Calculated properties

Crystal & Symmetry & Case & Method & Remark & Result & expt. \\
\hline
wurtzite silicon carbide & - & +2.25% shear strain between [0001] and [11-20] & DFT (PBEsol) & - & wavenumber of the lowest-lying optical phonon at the Brillouin zone centre (negative if imaginary) 255.7 cm^-1; isotropic average of the lattice thermal conductivity tensor at room temperature 477.1 W m-1 K-1; κph(300 K) perpendicular to the c axis 497.0 W m-1 K-1; c-axis κ_lat at room temperature 437.2 W m-1 K-1; isotopically pure lattice thermal conductivity κ_pure at room temperature, averaged over x, y and z 537.0 W m-1 K-1 & SiC (6H, P63mc): thermal conductivity 490 W/(m K) (single crystal, in the basal plane, 300 K, n-type, N impurity 1e17 per cm3, longitudinal heat flow); unstrained SiC (6H, P63mc): thermal conductivity 5 W/(cm K) (300 K), thermal conductivity 273 W/(m K) (single crystal, along c, 300 K, semi-insulating) \\
HgZnP & F-43m & - & AM05 & - & mean atomic volume 20 A^3/atom & - \\
B2 ZrRu & Pm-3m & -1.5% biaxial strain in the (001) plane & r2SCAN meta-GGA & - & mean atomic volume 17 A^3/atom & unstrained ZrRu (Pm-3m): volume 17.21 Å³/atom (diffraction) \\
In₂Ni & I4/mcm & - & MACE-MPA-0 (machine-learned potential) & - & wavenumber of the lowest-lying optical phonon at the Brillouin zone centre (negative if imaginary) 82.09 cm^-1 & - \\
vacancy-ordered double perovskite Cs2SnCl6 & Fm-3m & -0.5% biaxial strain in the (001) plane & GLLB-SC & doubtful & hole conductivity effective mass (directional harmonic mean) 2.181 mₑ & - \\
NaCl-type calcium selenide & - & +2% uniaxial strain along [001] & mBJ & - & theoretical smallest direct gap 3.627 eV & unstrained CaSe (Fm-3m): smallest direct gap 4.9 eV \\
zinc-blende ZnS & F-43m & - & DFT-LDA & - & theoretical energy gap 2.1 eV & band gap 3.7 eV (zincblende, 300 K) \\
NbHfCN & P4/mmm & - & DFT (PBEsol) & - & mean atomic volume 11 A^3/atom & - \\
w-boron nitride & P6₃mc & at 6 GPa & GW (G0W0 from PBE) & - & theoretical energy gap 6.7 eV & BN (h-BN, P63/mmc) at ambient pressure: band gap 5.9 eV (approximate) \\
HfWN & P3m1 & - & MACE-MPA-0 (machine-learned potential) & - & bulk modulus K 221 GPa & - \\
rock-salt MgSe & Fm-3m & - & DFT (PBEsol) & - & theoretical smallest direct gap 2.511 eV & MgSe (zinc blende, F-43m): band gap 4.05 eV (300 K) \\
cadmium telluride & - & +0.5% biaxial strain in the (001) plane & PBE+D3(BJ) & - & effective mass of electrons 0.06 mₑ & unstrained CdTe (F-43m): electron mass 0.11 m_e (298 K) \\
ordered Mg₀.₅Zn₀.₅Se & R3m & - & DFT (PBEsol) & without LO-TO splitting & maximum zone-center phonon frequency (no LO-TO splitting) 294 cm^-1 & - \\
ordered Mg₀.₅Zn₀.₅O & R3m & +0.75% biaxial strain in the (0001) plane & PBE+D3 & - & mean atomic volume 12 A^3/atom & - \\
Hf₂Ge & I4/mcm & +1.2% biaxial strain in the (001) plane & PET-OMAD-S (machine-learned potential) & - & elastic strain energy 3.580 meV/atom; average in-plane normal stress (+ tensile, − compressive) 2.542 GPa & - \\
hcp Y & P63/mmc & +1.5% biaxial strain in the (11-20) plane & DFT (PBE) & - & DOS within ~0.2 eV of EF 2.035 states/eV per atom; average Fermi velocity 2.516 10⁵ m/s; elastic strain energy 4.474 meV/atom; average in-plane normal stress (+ tensile, − compressive) 1.236 GPa & - \\
Ti₂AlC MAX phase & P6₃/mmc & -1% biaxial strain in the (0001) plane & CHGNet 0.3.0 (machine-learned potential) & - & mean atomic volume 14 A^3/atom & - \\
VCoSi & F-43m & - & DFT (PBEsol) & - & effective mass of electrons 0.33 mₑ & - \\
Hf₂NbC₂N & P3m1 & - & DFT (PBEsol) & - & density 11.64 g/cc; mean nearest-neighbor separation 2.242 Å; a 3.207 Å; lattice constant c 7.816 Å; avg. NN distance at the Nb site (6 neighbors) 2.240 Å & - \\
layered α-lithium aluminate & - & +1.12% shear strain between [0001] and [1-100] & PBE+D3 & - & elastic strain energy 0.189 meV/atom; shearing stress 0.832 GPa & - \\
ordered Mg₀.₇₅Zn₀.₂₅O & Pm-3m & -1% biaxial strain in the (001) plane & DFT (PBEsol) & - & G_VRH 114.4 GPa; aggregate Young's modulus Y (VRH) 281.6 GPa; elastic strain energy 2.184 meV/atom; average in-plane normal stress (+ tensile, − compressive) -3.188 GPa; Poisson's ratio νH in the Hill approximation 0.231 & - \\
2H-SnS2 & P-3m1 & -1% biaxial strain in the (0001) plane & PBE+D3(BJ) & - & second-order elastic constant C33 31.08 GPa; second-order elastic constant C44 10.41 GPa; elastic strain energy 2.209 meV/atom; average in-plane normal stress (+ tensile, − compressive) -1.549 GPa; Poisson's ratio νH in the Hill approximation 0.242 & unstrained SnS2 (2H (also labelled 1T), trigonal berndtite, P-3m1): C33 39 GPa (single crystal, 295 K, rho*v_L^2 from time-domain Brillouin scattering velocity) \\
CuAu-ordered GaAlN2 & P-4m2 & +2.4% biaxial strain in the (001) plane & DFT (PBEsol) & - & mean atomic volume 11 A^3/atom & - \\
ordered AlAs₀.₅Sb₀.₅ & P-4m2 & +0.75% biaxial strain in the (001) plane & DFT (PBE) & - & theoretical energy gap 0.8 eV & - \\
Ruddlesden-Popper Ba2SnO4 & I4/mmm & - & PET-OMAD-S (machine-learned potential) & - & mean atomic volume 16 A^3/atom & volume 16.17 Å³/atom (diffraction) \\
LaSi₂Ge₂ & P-3m1 & - & r2SCAN meta-GGA & - & second-order elastic constant C33 117.8 GPa; second-order elastic constant C44 61.89 GPa; Drude ħω_p (rms average over x, y and z) 5.419 eV; bare in-plane plasma frequency ωp,ab 5.639 eV; ħω_p,c 4.951 eV; bulk resistivity × MFP, directional mean 12.15 10⁻¹⁶ Ω m² & - \\
zincblende cadmium selenide & F-43m & +0.8% biaxial strain in the (001) plane & DFT (PBEsol) & without LO-TO splitting & maximum zone-center phonon frequency (no LO-TO splitting) 167 cm^-1 & unstrained CdSe (zincblende, F-43m): zone-centre TO phonon 169 cm⁻¹ (300 K) \\
tantalum carbide & P-6m2 & on the lattice of TaN & SCAN & - & theoretical energy gap 0.0 eV & - \\
Sc₂GaN₃ & Immm & - & DFT (PBEsol) & - & theoretical energy gap 0.8 eV & - \\
TiTaVC₃ & I4mm & - & DFT (PBEsol) & - & formation enthalpy -0.7 eV atom⁻¹ & - \\
ZrCo₂Si₂ & Fmmm & - & r2SCAN meta-GGA & - & DOS within ~0.4 eV of EF 0.481 states/eV per atom & - \\
rutile zinc fluoride & - & - & DFT-LDA & - & theoretical energy gap 3.4 eV & band gap 7.0 eV \\